Pb2Si3C3Sn2 (R3m, No. 160) by rVV10 => DOS within ~0.2 eV of E_F 0.224 states/eV per atom
AuAlSn2 (P-3m1), on the lattice of AuInSn2 by DFT (PBEsol) => DOS within ~0.2 eV of E_F 0.397 states/eV per atom, ⟨v_F⟩ 9.396 10⁵ m/s
NiCuIn4 (I422, No. 97), on the lattice of AgCuIn4 by DFT (PBE) (remark: doubtful: the k-mesh, or the interpolation on it, may be too coarse) => DOS within ~0.2 eV of E_F 0.498 states/eV per atom
PdNiSi2 (P21/m, No. 11), +0.75% biaxial strain in the (001) plane by rSCAN => DOS within ~0.2 eV of E_F 0.281 states/eV per atom
Ni3Zn3Ge2 (Pm) by DFT (PBE) => DOS within ~0.2 eV of E_F 0.386 states/eV per atom
CsCoCl3 (P63/mmc), spins alternating (0001) planes by r²SCAN+rVV10 => DOS within ~0.2 eV of E_F 1.086 states/eV per atom, highest spin magnetic moment among all atomic sites 2.583 μ_B [experiment: CsCoCl3 (P63/mmc): ordered moment = 3.11 μB (for Co, extrapolated to 0 K, by neutron diffraction, on a single crystal)]
Sr2RuNbO6 (I4/m, No. 87) by DFT (LDA) => DOS within ~0.2 eV of E_F 0.381 states/eV per atom, spin polarisation of the electronic states near the Fermi level -61.76 %, highest spin magnetic moment among all atomic sites 0.753 μ_B
tungsten carbide (R3m, No. 160), -3.6% biaxial strain in the (0001) plane, other dimensions held by vdW-DF-C09 => DOS within ~0.2 eV of E_F 0.366 states/eV per atom, ⟨v_F⟩ 4.772 10⁵ m/s, strain energy per atom 80.95 meV/atom, mean in-plane stress σ_∥ (positive = tensile) -38.03 GPa
GeBi2Te4 (R-3m, No. 166) by DFT (PBEsol) (remark: doubtful) => DOS within ~0.2 eV of E_F 0.279 states/eV per atom
TaVSe5 (I4mm, No. 107), at 8 GPa by WC => DOS within ~0.2 eV of E_F 0.559 states/eV per atom
Ta2CrN3 (Immm, No. 71) by DFT (PBE) => DOS within ~0.2 eV of E_F 0.534 states/eV per atom, spin polarisation of the electronic states near the Fermi level 39.09 %, highest spin magnetic moment among all atomic sites 2.616 μ_B
τ-AlMn (P4/mmm) by DFT (PBE) => DOS within ~0.2 eV of E_F 0.536 states/eV per atom, ⟨v_F⟩ 4.678 10⁵ m/s, spin polarisation of the electronic states near the Fermi level -39.73 %, VRH shear modulus G 82.89 GPa, E_Hill 205.4 GPa, elastic stiffness constant C11 285.7 GPa
Pb4C3Ge (P-4m2) by DFT (PBE) (remark: doubtful) => DOS within ~0.2 eV of E_F 0.169 states/eV per atom
SbNiS3 (C2/m, No. 12), at 4.5 GPa by r²SCAN+rVV10 => DOS within ~0.2 eV of E_F 0.392 states/eV per atom
arsenic (Cmce, No. 64), +3% uniaxial strain along [001], other dimensions held by DFT (r2SCAN) => DOS within ~0.2 eV of E_F 0.026 states/eV per atom
1T-tantalum diselenide, -4.5% biaxial strain in the (0001) plane by r²SCAN+rVV10 => DOS within ~0.2 eV of E_F 0.439 states/eV per atom, ⟨v_F⟩ 6.384 10⁵ m/s, strain energy per atom 51.11 meV/atom, mean in-plane stress σ_∥ (positive = tensile) -8.611 GPa
MoRu3 (P63/mmc, No. 194), +3% biaxial strain in the (0001) plane by DFT (PBE) => DOS within ~0.2 eV of E_F 1.030 states/eV per atom, strain energy per atom 41.71 meV/atom, mean in-plane stress σ_∥ (positive = tensile) 14.15 GPa
B2 AuZn (Pm-3m, No. 221), +1% biaxial strain in the (001) plane by DFT (PBEsol) => DOS within ~0.2 eV of E_F 0.236 states/eV per atom, ⟨v_F⟩ 14.58 10⁵ m/s, strain energy per atom -1.094 meV/atom, mean in-plane stress σ_∥ (positive = tensile) -0.130 GPa
Hf2ZrC2N (P3m1, No. 156) by RPBE => DOS within ~0.2 eV of E_F 0.168 states/eV per atom
Sn (Fm-3m) by PBEsol+SOC => DOS within ~0.2 eV of E_F 0.534 states/eV per atom
C15 ZrFe2, -2.25% uniaxial strain along [110] by optB88-vdW => DOS within ~0.2 eV of E_F 1.070 states/eV per atom, spin polarisation of the electronic states near the Fermi level -17.75 %, highest spin magnetic moment among all atomic sites 1.623 μ_B [experiment: unstrained ZrFe2 (MgCu2 type, Fd-3m): ordered moment = 1.56 μB (for Fe)]
Au (Fm-3m) by WC => DOS within ~0.2 eV of E_F 0.285 states/eV per atom, ⟨v_F⟩ 13.36 10⁵ m/s, VRH shear modulus G 23.42 GPa, E_Hill 67.25 GPa, elastic stiffness constant C11 191.3 GPa, elastic stiffness constant C12 165.4 GPa [experiment: shear modulus = 28.5 GPa (polycrystal, hard drawn), Young's modulus = 79 GPa (annealed), C11 = 186 GPa (single crystal, 298 K, adiabatic), C12 = 159 GPa (fcc)]
Li2FeNiO4 (I-4m2, No. 119), +1.6% biaxial strain in the (110) plane, other dimensions held by vdW-DF-cx => DOS within ~0.2 eV of E_F 0.570 states/eV per atom, spin polarisation of the electronic states near the Fermi level -43.19 %, highest spin magnetic moment among all atomic sites 2.930 μ_B
CuGeSb2Te5 (P3m1, No. 156) by vdW-DF-C09 => DOS within ~0.2 eV of E_F 0.458 states/eV per atom